First-principles data

crystal, space group, system, theory, remark, mean atomic volume [Å³ per atom], experimental value
Ti2V, P-6m2, -, PW91, -, 16.0, -
InMn2AlSn2, P4mm, spins alternating (110) planes, DFT-LDA, -, 18.2, -
Al2AsSb, R3m, +1.6% biaxial strain in the (0001) plane, PBE+D3, -, 27.0, -
wurtzite GaSb, -, -, DFT (PBEsol), -, 28.5, -
Mg7La, P4/mmm, -1% biaxial strain in the (001) plane, PBE+D4, -, 25.0, -
Nb1 O3 Sr1, Pm-3m, 20 GPa, r2SCAN meta-GGA, -, 12.1, Nb1 O3 Sr1 (Pnma) at ambient pressure: volume = 13.07 Å³/atom (diffraction)
Pt2FeVO6, C2/c, -, PBE+U, -, 11.6, -
TaRu, P4/mmm, -1% biaxial strain in the (001) plane, DFT-LDA, -, 15.1, unstrained TaRu (P4/mmm): volume = 15.96 Å³/atom (diffraction)
Cd3ZnTe4, Cmmm, -, AM05, -, 26.0, -
Cd2 Te3 Zn1, Imm2, -, r2SCAN meta-GGA, -, 32.6, -
Al1 As2 Ga2 P1, P3m1, (0001) in-plane biaxial strain of -1%, MACE-MPA-0 (machine-learned potential), -, 22.3, -
Mg5ZnS6, C2/m, +1% uniaxial strain along [100], DFT (PBEsol), -, 17.2, -
Mo1 O4 Ta1, I41md, -, PET-OMat-S (machine-learned potential), doubtful: it relaxed to a cell whose proportions differ from the given one's by over 8%, 12.4, -
Al2 As7 Ga2 In3, R3m, (0001) in-plane biaxial strain of +0.5%, DFT (PBEsol), -, 25.2, -
Hf1 Pt1 S4, P2/m, -, PBE+D3(BJ), -, 19.7, -
PbBi2S2Te2, R3m, -, rev-vdW-DF2, -, 29.5, -
TiWAl6, P4/mmm, -, DFT (PBEsol), -, 15.1, -
Al2 Ba1 O6 Zr1, R32, -, SevenNet-0+D3(BJ) (machine-learned potential), -, 10.9, -
Ge1 Pd3 Si2 Ti3, P-62m, (0001) in-plane biaxial strain of -2.4%, r2SCAN meta-GGA, -, 14.8, -
Al2 Ga1 O6 Sc1, Pmma, "Pmma configuration, 33% heteroatomic pairs", DFT (PBEsol), -, 9.4, -
In2 N1 P1, P-4m2, 2 GPa, PET-MAD-S 1.6 (machine-learned potential), -, 19.7, -
Ag2 Ni1 Sn1, P4/nmm, -, DFT (PBEsol), -, 16.1, -
orthorhombic MgGeN2, Pna21, (001) in-plane biaxial strain of +2%, PET-OMat-S (machine-learned potential), -, 12.4, -
ordered W0.5Mo0.5, Cmmm, +0.8% [001] uniaxial strain, EAM (force field), -, 15.9, -
ordered SnS0.25Se0.75, Pm, -, vdW-DF-C09, -, 25.9, -
Ca1 I1 P1 Sr1, Pmm2, 3 GPa, optB88-vdW, -, 37.9, -
orthorhombic FeTe2, -, -1% [010] uniaxial strain, DFT (PBEsol), -, 20.2, unstrained FeTe2 (Pnnm): volume = 21.44 Å³/atom (diffraction)
Cd2 O7 V2, C2/m, -, PBE+U, -, 14.9, "Cd2 O7 V2 (P-1): volume = 12.79 Å³/atom (296 K, diffraction)"
Cd1 Mg2 O6 Zn3, Cm, -0.75% [001] uniaxial strain, DFT (PBEsol), -, 12.4, -
Ca1 Hf2 S6 W2, P4/mmm, 10 GPa, DFT (PBEsol), -, 17.4, -
In4N3Cl3, Cm, -1% biaxial strain in the (001) plane, PET-MAD-S 1.6+D3(BJ) (machine-learned potential), -, 20.3, -
HfZrSiGeO8, I-4m2, +1.5% uniaxial strain along [110], DFT (PBE), -, 11.6, -